crystal  space group  case  method  remark  result  experiment
platinum germanide (PtGe2)  Pnnm, orthorhombic  -  r²SCAN  -  formation energy per atom -0.32 eV atom⁻¹  -
indium scandium oxide (InScO3)  R32, rhombohedral  -  mTASK  -  calculated energy band gap 4.76 eV  -
Zn2HgSeTe2  Imm2, orthorhombic  -  HSE  -  calculated energy band gap 1.06 eV  -
RuRh5 intermetallic  Cmmm, orthorhombic  -  GGA-PBEsol  -  average volume per atom 13.5 Å³ per atom  -
titanium tantalum carbide (TiTaC2)  P4mm, tetragonal  -  GGA-PBEsol  -  density of states within about 0.4 eV of the Fermi energy 0.288 states/eV per atom  -
fcc Pt  -  +2% strain applied along the [001] axis  SCAN  -  density of states within about 0.2 eV of the Fermi energy 1.609 states/eV per atom; average electron speed at the Fermi level 4.698 10⁵ m/s; Drude plasma energy ħω_p averaged over directions 9.285 eV; ωp (basal plane) 9.308 eV; unscreened plasma frequency along c 9.239 eV; ρ × λ (directional average) 3.541 10⁻¹⁶ Ω m²  unstrained Pt (Fm-3m): plasma energy = 5.15 eV (Drude fit by eye to infrared optical constants), plasma energy = 5.1 eV; unstrained Pt (fcc, Fm-3m): plasma energy = 5.15 eV (optical)
Ti2Ge  I4/mmm  -  r²SCAN  -  bulk resistivity at room temperature 48.1 μΩ cm  -
cesium zinc phosphide (CsZnP)  P-6m2, hexagonal  -  LAK  -  formation energy per atom -0.57 eV atom⁻¹  -
Y3SbTe2  P-3m1, trigonal  lattice parameters set to In3SbTe2 values  r²SCAN  -  density of states within about 0.2 eV of the Fermi energy 0.479 states/eV per atom; Drude plasma energy ħω_p averaged over directions 4.852 eV; ωp (basal plane) 4.891 eV; unscreened plasma frequency along c 4.772 eV; ρ × λ (directional average) 16.09 10⁻¹⁶ Ω m²; basal-plane ρλ 15.83 10⁻¹⁶ Ω m²  -
ordered ZrS0.5Te1.5  Cm, monoclinic  -  rVV10  doubtful: it relaxed to a cell whose proportions differ from the given one's by over 8%  density of states within about 0.4 eV of the Fermi energy 0.264 states/eV per atom  -
iron rhodium cobalt silicide (FeRhCoSi)  F-43m, cubic  +2% strain applied along the [001] axis  SCAN+rVV10  -  magnetic moment per atom 1.38 μ_B/atom  -
indium gallium aluminum antimonide (In2GaAlSb4)  P-4m2, tetragonal  -  BEEF-vdW  -  average volume per atom 33.9 Å³ per atom  -